Simulation summary

r2SCAN predicts that Pb substituting for Sn (site 3 of 3) in Ca2Ag3AlSn4 (C222) (1 in 12) has a lattice parameter a of 6.256 Å, a unit cell dimension b of 6.290 Å, a lattice parameter c of 12.36 Å, a ⟨d⟩ from the doped site to its 5 NNs of 2.838 Å and a lattice volume change on a per-atom basis of 0.576 %.
DD-RSH-CAM predicts that a Ba atom occupying an Y lattice site (Ba(Y)) in 3R delafossite YCuO2 (1-in-7 replacement) has a computed energy separation between the highest filled and lowest empty states of 1.591 eV, a total spin magnetic moment of the cell of 1 Bohr magnetons and a largest local magnetic moment (spin contribution) of 0.825 Bohr magnetons.
MACE-MPA-0+D3(BJ) (machine-learned potential) gives lithium tellurate (P4_122, #91) a formation enthalpy of -1.79 eV per atom.
As measured, Ba3CoTa2O9 (P-3m1) has a = 5.775, c = 7.091 Å (hexagonal (trigonal) triple perovskite, 300 K, powder XRD). PBEsol gives triple perovskite barium cobalt tantalate a lattice parameter a of 5.723 Å and a lattice parameter c of 7.044 Å.